{"formula": "L10 PtMn", "case": "+0.75% uniaxial strain along [100]", "xc": "HSE06", "magnetization M [μB per atom]": 0.00}
{"formula": "AgCo5Al6", "sg": "Cmmm", "xc": "PBEsol", "magnetization M [μB per atom]": 0.18}
{"formula": "Zr2OsCo", "sg": "R-3m", "case": "+1.5% biaxial strain in the (110) plane", "xc": "r2SCAN", "remark": "not the ground state", "magnetization M [μB per atom]": 0.00}
{"formula": "BaNiTe2O8", "sg": "R-3", "case": "spins parallel", "xc": "HLE16", "magnetization M [μB per atom]": 0.17}
{"formula": "Co6PtNi", "sg": "C2/m", "case": "+2.4% uniaxial strain along [100], other dimensions held", "xc": "PBEsol", "magnetization M [μB per atom]": 1.40}
{"formula": "NpCl4", "sg": "I41/amd", "xc": "r2SCAN", "magnetization M [μB per atom]": 0.60}
{"formula": "CoB2O4", "sg": "C2/c", "case": "spins parallel", "xc": "PBEsol+U", "magnetization M [μB per atom]": 0.43}
{"formula": "FeGaO3", "sg": "P6_3/mmc", "case": "spins parallel", "xc": "HSE06", "magnetization M [μB per atom]": 1.00, "measured": "FeGaO3 (orthorhombic Pc2_1n, Pna21): saturation moment per atom 0.09 μB (ceramic, 5 K, vibrating sample magnetometry)"}
{"formula": "HgFe", "sg": "P4/mmm", "xc": "LDA", "remark": "not the ground state", "magnetization M [μB per atom]": 0.00}
{"formula": "Pr2CuN3", "sg": "Immm", "xc": "r2SCAN", "magnetization M [μB per atom]": 0.57}
{"formula": "Sc2ZrTiCo4", "sg": "P4/mmm", "case": "+1.2% biaxial strain in the (100) plane", "xc": "r2SCAN+rVV10", "remark": "doubtful", "magnetization M [μB per atom]": 0.28}
{"formula": "Ru2CoSi", "sg": "F-43m", "xc": "r2SCAN", "magnetization M [μB per atom]": 1.06}
{"formula": "WFeNi6", "sg": "P4/mmm", "xc": "r2SCAN", "magnetization M [μB per atom]": 0.69}
{"formula": "Cs2FeF5", "sg": "P4/mmm", "case": "on the lattice of Rb2FeF5", "xc": "PBEsol", "magnetization M [μB per atom]": 0.00}
{"formula": "TaCo2Ni", "sg": "I-4m2", "xc": "HSE06", "magnetization M [μB per atom]": 0.63}
{"formula": "ZrMnIr", "sg": "Imma", "case": "+1.5% biaxial strain in the (001) plane", "xc": "PBEsol", "magnetization M [μB per atom]": 0.00}
{"formula": "GaCoF6", "sg": "R-3", "case": "+1.5% uniaxial strain along [0001], other dimensions held", "xc": "HSE06", "magnetization M [μB per atom]": 0.50}
{"formula": "Hg3Mn3Se2Te4", "sg": "P3m1", "xc": "vdW-DF", "magnetization M [μB per atom]": 1.24}
{"formula": "Fe4Ge", "sg": "I4/m", "case": "spins 120° spiral", "xc": "r2SCAN", "magnetization M [μB per atom]": 0.00}
{"formula": "UAl2", "sg": "Fd-3m", "xc": "BEEF-vdW", "magnetization M [μB per atom]": 0.97}
{"formula": "Mg3Mn3Se2Te4", "sg": "P3m1", "xc": "PBEsol+U", "magnetization M [μB per atom]": 1.25}
{"formula": "Fe3Sn2", "sg": "R-3m", "case": "+3% uniaxial strain along [0001], other dimensions held", "xc": "PBEsol", "magnetization M [μB per atom]": 1.21, "measured": "unstrained Fe3Sn2 (R-3m): net moment 1.18 μB/atom (roughly, at 5 K)"}
{"formula": "Fe3Ni", "sg": "Cmmm", "xc": "PBEsol", "magnetization M [μB per atom]": 1.89}
{"formula": "C4H12CuN2O4", "sg": "P2_1/c", "xc": "HSE06+D3", "magnetization M [μB per atom]": 0.04}